Calculated properties

With r²SCAN, we obtain for Mg2Si2PSbAs2 (space group C2) (+3% biaxial strain in the (001) plane, other dimensions held) (remark: without LO-TO splitting) a maximum zone-center phonon frequency (no LO-TO splitting) of 406 cm^-1.
In experiments on unstrained RuSr2H6 (Fm-3m), the volume is 12.19 Å³/atom (diffraction). With r²SCAN, we obtain for RuSr2H6 (space group Fm-3m, cubic) (+1% (001) biaxial strain) a volume per atom of 12.3 Å^3/atom.
Calculations on ZnMgO2 (space group P4/mmm, tetragonal) (+1.5% [110] uniaxial strain) with r²SCAN yield a unit cell dimension a of 3.016 angstrom, a c-axis length of 4.216 angstrom, a ρ of 5.268 g cm⁻³, an average nearest-neighbour interatomic distance of 2.108 angstrom, a minimum first-shell distance around O of 2.108 angstrom and a maximum first-shell O–neighbour separation r_max of 2.154 angstrom.
Calculations on Rh3Ta (space group P63/mmc, hexagonal) with M11-L yield an electronic density of states near the Fermi level (within about 0.2 eV) of 0.649 states/eV per atom.
With MS1, we obtain for W2TaN3 (space group P4/mmm, tetragonal) a computed Eg of 0.00 eV.
With AM05, we obtain for CrAsSiO (space group P4/nmm, tetragonal) a net magnetic moment μ of 0.00 μB per atom.
With AM05, we obtain for Sn2Pt2Rh (space group P-3m1, trigonal) a volume per atom of 18.7 Å^3/atom.
With HSE06, we obtain for SnGa2ZnN4 (space group I-4, tetragonal) a computed Eg of 1.95 eV.
With GAM, we obtain for Al3InSc2N6 (space group P-3m1, trigonal) a reciprocal of the direction-averaged inverse hole effective mass of 0.644 m0.
Calculations on PbKCsF6 (space group P3m1, trigonal) with DD-RSH-CAM yield a computed minimum vertical band gap of 9.222 eV.
In the lab, PtMn (P4/mmm) shows a volume of 13.79 Å³/atom (diffraction). With HSE06, we obtain for PtMn (space group Pmma, orthorhombic) a volume per atom of 15.3 Å^3/atom.
With rMS-RPBEl, we obtain for W2Ru2CuAl3 (space group P4mm) a computed Eg of 0.00 eV.
Calculations on Ruddlesden-Popper ZrBa2O4 (space group I4/mmm, tetragonal) (external pressure of 3 GPa) with r²SCAN (remark: without LO-TO splitting) yield a maximum zone-center phonon frequency (no LO-TO splitting) of 547 cm^-1.
Calculations on V6CoSe2 (space group P-62m) with PBEsol yield an electronic density of states near the Fermi level (within about 0.2 eV) of 1.096 states/eV per atom, a Voigt–Reuss–Hill shear modulus of 67.73 GPa, a VRH-averaged elastic modulus E of 182.0 GPa, an elastic stiffness c11 of 304.5 GPa, an elastic stiffness c12 of 156.5 GPa and an elastic stiffness c13 of 141.2 GPa.
With MACE-MPA-0 (machine-learned potential), we obtain for Ga3AlCo4Y2 (space group Amm2, orthorhombic) a heat of formation of -0.42 eV/atom.
With r2SCAN+rVV10, we obtain for Ni2CrS4 (space group I-42m) a computed Eg of 0.00 eV.
Calculations on Zn2BeCaO4 (space group I-42m, tetragonal) with HSE06 yield a computed minimum vertical band gap of 3.923 eV.
Calculations on Ga2CuAsSe2 (space group I-4m2, tetragonal) with SCAN (remark: doubtful: the gap is so narrow that the bands may be crossed or inverted) yield a computed Eg of 0.10 eV.
With HSE06, we obtain for Zr3STe5 (space group P3m1, trigonal) an electronic density of states near the Fermi level (within about 0.2 eV) of 0.136 states/eV per atom.
Calculations on Cu2Mg2Ca3As4 (space group P-3m1, trigonal) with HSE06 yield a computed Eg of 0.94 eV.
Calculations on wurtzite BeO ([11-20]–[0001] shear strain: +1.8%) with r²SCAN yield an average nearest-neighbour interatomic distance of 1.640 angstrom, a minimum first-shell distance around Be of 1.640 angstrom and a maximum first-shell Be–neighbour separation r_max of 1.653 angstrom.
With PBEsol, we obtain for AuK4RbAs2 (space group R-3m, rhombohedral) an elastic stiffness c33 of 45.20 GPa, an elastic stiffness c44 of 3.43 GPa and a νH of 0.331.
With MS0, we obtain for VTiGe (space group P4/nmm, tetragonal) a volume per atom of 14.8 Å^3/atom.
With HSE06, we obtain for ZrRb2ClI3Br2 (space group Cm, monoclinic) (+1% [001] uniaxial strain) a volume per atom of 41.2 Å^3/atom.